Simulation summary

Formula	Symmetry	Case	Theory	Remark	Result	measured
Ga₃NPAs	Imm2	-	PET-MAD-S 1.6 (machine-learned potential)	-	bulk modulus 97 GPa	-
MgSiAs₂ (magnesium silicon arsenide)	Pna2₁	-	PBEsol	-	density 3.574 g/cm³; mean distance to the nearest neighbour 2.412 Å; lattice constant a 6.838 Å; lattice constant b 8.331 Å; lattice constant c 6.597 Å; mean distance from the As site to its 4 nearest neighbours 2.489 Å	-
AlCu	Pm-3m	started as P4/mmm	PBEsol	-	computed band gap 0.0 eV	AlCu (body-centered orthorhombic): band gap 0 eV (metallic, no gap)
YB₄ (yttrium tetraboride)	P4/mbm	-	LAK	doubtful: it includes the strain energy of another functional's geometry	formation energy -0.6 eV per atom	formation enthalpy -261.7 kJ/mol (UB4 type, 298 K, reaction calorimetry with Pt)
Hg₄SSeTe₂	P3m1	-	PBE	-	formation energy -0.2 eV per atom	-
face-centered cubic sodium	-	-	PBEsol	doubtful	mean distance to the nearest neighbour 3.719 Å; lattice constant a 5.260 Å; shortest distance from Na to another atom 3.719 Å	a = 5.35 Å (fcc, 78 K, induced by deformation at -253 C)
Li₂NaKSe₂	P4mm	-	SCAN	-	mean electron effective mass 0.29 electron masses	-
GeSi₂O₆	C2	ε = +1.5% along [010], all other strain components zero	rigid-ion Morse (force field)	-	energy relative to the unstrained cell 0.683 meV/atom; uniaxial stress, positive in tension 1.063 GPa	-
cubic potassium tantalate	-	-1.5% uniaxial strain parallel to [110]	MACE-MPA-0+D3(BJ) (machine-learned potential)	-	energy relative to the unstrained cell 2.371 meV/atom; uniaxial stress, positive in tension -3.923 GPa	-
Al₃Y₂BN₆	Cm	-	r2SCAN	doubtful	mean electron effective mass 0.54 electron masses	-
Pb₄Ge₃Sn	P3m1	-	PBEsol	-	formation energy 0.3 eV per atom	-
L10 FeNi	P4/mmm	-3% uniaxial strain along [110], other dimensions held	PBEsol	-	density of states within about 0.2 eV of the Fermi level 0.633 states/eV per atom; mean Fermi velocity 4.465 10⁵ m/s; spin polarisation near the Fermi level -18.13 %; largest spin moment on one atom 2.438 μB; energy relative to the unstrained cell 8.076 meV/atom; uniaxial stress, positive in tension -8.585 GPa	unstrained Fe0.5Ni0.5 (alloy, Fm-3m): ordered moment 2.54 μB (single crystal, for Fe, 300 K, disordered, neutron scattering)
Cu₅Ge₂	R3̄m	biaxial ε∥ = -2.4%, (0001) plane	PBE	-	lattice constant a 4.028 Å; lattice constant c 20.43 Å; density 8.035 g/cm³; mean distance to the nearest neighbour 2.468 Å; shortest distance from Ge to its first shell of neighbours 2.460 Å; longest distance from Ge to its first shell of neighbours 2.898 Å	-
GaInO₃	R32	-	LDA	-	formation energy -2.0 eV per atom	-
AlBaSiH	P3m1	biaxial ε∥ = +0.5%, (0001) plane	PET-MAD-S 1.6 (machine-learned potential)	-	volume 21 Å³ per atom	-
La₂O₂Se (lanthanum oxyselenide)	P3̄m1	biaxial ε∥ = -3%, (0001) plane	PBEsol	-	computed band gap 2.1 eV	-
AlGaCo₂	P4/mmm	+2% uniaxial strain parallel to [110]	WC	-	density of states within about 0.2 eV of the Fermi level 0.530 states/eV per atom; mean Fermi velocity 2.516 10⁵ m/s	-
Co₂FeSi₆	P3̄m1	ε = +2% along [0001], all other strain components zero	PBEsol	doubtful	energy relative to the unstrained cell 4.140 meV/atom	-
TiZrHfGeO₈	I4̄	biaxial ε∥ = +1%, (001) plane	PBE	-	strain normal to the (001) plane -0.790 %	-
Zn₇S₄Se₃	R3m	-	Stillinger-Weber (force field)	-	volume 21 Å³ per atom	-
Ba2SbNbO6	Amm2	at 7.5 GPa	r2SCAN	-	volume 14 Å³ per atom	-
ilmenite zinc metastannate	-	-	PBE+D3	doubtful: it includes the strain energy of another functional's geometry	energy relative to the P2/c structure -140.1 meV/atom	-
HfSi₄C₅	I4̄	-	PBEsol	-	hole mass (harmonic mean over directions) 1.253 m_e; shear modulus (Hill average) 105.8 GPa; Young's modulus (Hill average) 270.4 GPa; elastic constant C11 319.1 GPa; elastic constant C12 131.6 GPa	-
Ta2ZrN3	P-6m2	-	PBEsol	-	density 12.36 g/cm³; mean distance to the nearest neighbour 2.224 Å; lattice constant a 2.959 Å; lattice constant c 17.54 Å; mean distance from the Zr site to its 6 nearest neighbours 2.290 Å	-
TiZr₂SiO₈	I4̄m2	-	PBE	-	mean electron effective mass 1.61 electron masses	-
HfN (hafnium nitride)	P6₃mc	-	vdW-DF-cx	-	volume 14 Å³ per atom	HfN (Fm-3m): volume 11.53 Å³/atom (diffraction)
NbVLi₂O₆	R3̄	at the lattice parameters of Li₂TaNbO₆	PBE	-	mean distance to the nearest neighbour 1.967 Å; mean distance from the V site to its 6 nearest neighbours 1.914 Å	-
TaZrC₂	R3̄m	-	optB88-vdW	-	volume 12 Å³ per atom	-
NbTaY₂O₈	C222	external pressure of 1.5 GPa	PBE	-	lattice constant a 5.674 Å; lattice constant b 11.05 Å; lattice constant c 5.673 Å; density 5.411 g/cm³; mean distance to the nearest neighbour 2.021 Å; shortest distance from O to its first shell of neighbours 1.968 Å	-
BiFeRu₂	Fm3̄m	-	PBE	doubtful	volume 16 Å³ per atom	-
SnAlLi₅Ag	R3m	-2.4% uniaxial strain parallel to [0001]	PBEsol	-	density of states within about 0.2 eV of the Fermi level 0.323 states/eV per atom; energy relative to the unstrained cell 3.147 meV/atom; uniaxial stress, positive in tension -2.405 GPa	-
LaAsTe	Pnma	biaxial ε∥ = +1.2%, (001) plane	r2SCAN	-	longest distance from La to its first shell of neighbours 3.355 Å; strain normal to the (001) plane -0.850 %	-